Computed values

MoVC in P31m; PET-OMat-S (machine-learned potential) (remark: without LO-TO splitting); maximum zone-center phonon frequency (no LO-TO splitting) 671 cm-1
InS in Pnnm, under biaxial strain of -0.5% in the (100) plane; r²SCAN; longest S bond length in the first coordination shell 2.554 angstrom; strain perpendicular to the (100) plane 1.039 %
ZnCd$_{3}$S$_{3}$Te in P3m1, under biaxial strain of +1.5% in the (0001) plane; r²SCAN (remark: without LO-TO splitting); maximum zone-center phonon frequency (no LO-TO splitting) 316 cm-1
Po$_{3}$TeSe$_{8}$ in P2/m; rVV10; volume 29.9 Å³ per atom
CoGe$_{2}$ in Cmce, applied [001]–[100] shear of +3.6%; CHGNet 0.3.0 (machine-learned potential); strain-induced change in total energy -0.055 meV/atom; shear stress 0.027 GPa
NiWO4 in P2/c, +1.5% biaxial strain in the (100) plane; HSE (remark: not the ground state; without LO-TO splitting); maximum zone-center phonon frequency (no LO-TO splitting) 909 cm-1 [observed: unstrained NiWO4 (P2/c): highest zone-centre phonon 887 cm⁻¹ (powder, Raman scattering)]
Zn$_{3}$Ba$_{3}$AsP$_{2}$H$_{3}$ in R3; r²SCAN; theoretical density 5.214 g cm⁻³; average nearest-neighbor distance 2.115 angstrom; a-axis lattice constant 7.377 angstrom; c-axis length 15.16 angstrom; mean radius of the first coordination shell around the zinc site 1.720 angstrom
CdTaHf in P4/nmm, constrained to the HfTaAg lattice; GGA-PBEsol; electron-phonon resistivity at 300 K 32.2 uOhm cm
B$_{2}$GaAl$_{2}$N$_{5}$ in I$\bar{4}$m2; GGA-PBEsol; electron effective mass 0.52 m_e
NbMo in Pm-3m; HSE; electronic density of states near the Fermi level (within about 0.2 eV) 0.481 states/eV per atom; mean Fermi velocity ⟨v$_{F}$⟩ 9.962 10⁵ m/s
V2MoO8 in Cmm2, -2.25% uniaxial strain along [010], other dimensions held; r²SCAN; lowest zone-centre optic mode frequency (negative when imaginary) -172.1 cm-1; one-third of the trace of the high-frequency dielectric tensor 5.602; orientationally averaged refractive index in the long-wavelength limit 2.367
Sr$_{2}$Ca$_{2}$SbBiO in I4mm; r2SCAN+D4+SOC; volume 28.0 Å³ per atom
Ag2GaBSe4 in I-4; HSE; maximum phonon frequency at Γ (simulation cell) 562.0 cm-1
Mg6Pd2Cu in P-3m1; HISS; theoretical bandgap 0.00 eV
Zn$_{2}$CdMg$_{2}$O$_{5}$ in Imm2; HSE; theoretical direct gap E$_{g}$,dir 2.597 eV
CaSeO$_{4}$ in I4$_{1}$/amd; GGA-PBEsol; static k value 7.9
Al$_{2}$S$_{2}$Te in I4$_{1}$md; WC; electron effective mass 0.37 m_e
Mg$_{2}$GeO$_{4}$ in Cmc2$_{1}$; r²SCAN (remark: without LO-TO splitting); maximum zone-center phonon frequency (no LO-TO splitting) 757 cm-1 [observed: Mg2GeO4 (Fd-3m): highest zone-centre phonon 777 cm⁻¹ (powder, Raman)]
BiIn in P4/nmm, applied [100]–[001] shear of +0.75%; PET-OMat-S (machine-learned potential); strain-induced change in total energy 0.109 meV/atom; shear stress 0.139 GPa
Pd$_{3}$CaSr$_{2}$Si$_{6}$ in C2/m; GGA-PBEsol; heat of formation -0.65 eV atom⁻¹
TiZrGe$_{2}$O$_{8}$ in I$\bar{4}$; GGA-PBEsol; one-third of the trace of the high-frequency dielectric tensor 5.798; orientationally averaged refractive index in the long-wavelength limit 2.408
BiEr$_{2}$Te in R$\bar{3}$m; SevenNet-l3i5 (machine-learned potential); heat of formation -1.04 eV atom⁻¹
MgNaSb in F$\bar{4}$3m; CAM-B3LYP; theoretical bandgap 4.26 eV
Cd$_{2}$Cu$_{4}$SiGeS$_{8}$ in Pm; r²SCAN; heat of formation -0.60 eV atom⁻¹